Simulation summary

Q: What does DFT (PBE) give for Ga2AsSb (P-4m2)?
A: The volume per atom is 22 Å³ per atom.

When unstrained PdCu3 (Pm-3m) is measured, the volume is 12.56 Å³/atom (diffraction).
Task: estimate the MEAM (force field) result for L12 PdCu3 (Pm-3m) (+2% biaxial strain in the (111) plane).
Answer: volume per atom 12 Å³ per atom